Crystal; Symmetry; System; Theory; Remark; Cell volume per atom [Å³ per atom]; experiment
orthorhombic Cu1 Ni1 Rh1 Zr1; Pmmm; +1.5% strain applied along the [001] axis; r2SCAN meta-GGA; -; 14; -
tetragonal Ge2 La1 Pd1 Si1; I4mm; under biaxial strain of +1% in the (100) plane; r2SCAN meta-GGA; -; 20; -
orthorhombic O2 Ti3 V1 Zr2; Imm2; -2.4% strain applied along the [010] axis; HSE12s; -; 14; -
orthorhombic Ag5 Cr1; Cmmm; -; GGA-PBEsol; -; 16; -
MoNiAl2; Fm-3m; +2% biaxial strain in the (001) plane; DFT-LDA; -; 13; -
trigonal K1 Sc1 Se2; P-3m1; -; optB88-vdW; -; 26; -
rhombohedral Ga2 In1 Zn1; R-3m; -; mBEEF; doubtful: the cell isn't fully relaxed; 20; -
orthorhombic ordered Fe₂As₀.₅P₀.₅; Imma; -; GGA-PBEsol; not the ground state; 11; -
hcp hafnium metal; P6₃/mmc; under biaxial strain of -0.5% in the (10-10) plane; PET-MAD-S 1.6 (machine-learned potential); -; 22; unstrained Hf (P63/mmc): volume 22.35 Å³/atom (diffraction)
Cu2CdGeS2Se2; Fmm2; -1.2% biaxial strain in the (001) plane; DFT-LDA; -; 20; -
tetragonal Hf1 In4 Ta1; P4/mmm; -; r2SCAN meta-GGA; -; 22; -
In5Ga2P5As2; R3m; at 3 GPa; GGA-PBEsol; -; 24; -
VCr3B2; Fmm2; +1.6% uniaxial strain along [001]; rVV10; -; 10; -
rhombohedral Mg7 Se6 Te1; R3m; -; r2SCAN meta-GGA; -; 27; -
cubic Li4 Pd1 Y1; F-43m; -; GGA-PBEsol; -; 17; -
Mg2Cd2HgSe5; Imm2; -; GGA-PBEsol; -; 27; -
NiO2; P63mc; +0.75% biaxial strain in the (0001) plane; rVV10; doubtful: it relaxed to a cell whose proportions differ from the given one's by over 8%; 10; -
YAlO3; P3m1; -; GGA-PBEsol; -; 12; YAlO3 (P63/mmc): volume 12.34 Å³/atom (diffraction)
orthorhombic ZrSe₂ (zirconium(IV) selenide); Pbca; -; r2SCAN meta-GGA; -; 23; -
KAsF4; C2; -0.75% biaxial strain in the (001) plane; r2SCAN meta-GGA; -; 17; -
monoclinic Pb1 Si5; C2/m; under biaxial strain of +1.2% in the (001) plane; DFT-LDA; -; 23; -
orthorhombic Au1 Ba2 Cd3 Ge4; C222; -; r2SCAN+SOC; -; 24; -
CuAu-type copper indium selenide; -; -; PET-OMAD-S (machine-learned potential); -; 24; CuInSe2 (I-42d): volume 24.26 Å³/atom (diffraction)
tetragonal ordered Sn₀.₂₅Si₀.₂₅Ge₀.₅; P-4m2; -; SOGGA11; -; 25; -
cubic ordered AlW₀.₅Mo₀.₅; Fm-3m; -; optB86b-vdW; -; 15; -
wurtzite-kesterite Ag₂ZnSiS₄; -; -; GGA-PBEsol; -; 20; -
beta-cristobalite-type germanium(IV) oxide; I-42d; -; GGA-PBEsol; -; 16; GeO2 (P42/mnm): volume 9.22 Å³/atom (diffraction)
In3BP3Sb; Amm2; -; PET-MAD-S 1.6 (machine-learned potential); -; 24; -
tetragonal ordered Hf₀.₅Ti₁.₅Cu; P4mm; -; r2SCAN+SOC; -; 16; -
rhombohedral Cu2 Mg1 Sr1; R3m; -; optPBE-vdW; -; 24; -
cubic Ge1 Mo1; P2₁3; -; r2SCAN-L; -; 16; -
tetragonal B1 K1 N2 Na2; I4/mmm; -; GGA-PBEsol; -; 15; -